Ir3Ni5Ge2Si6 in Pm, +1% biaxial strain in the (001) plane by PET-OMat-S (machine-learned potential) → volume 13.7 Å³ per atom
NiSi2 in Fm-3m by rSCAN → volume 13.1 Å³ per atom [measured: volume = 13.17 Å³/atom (diffraction)]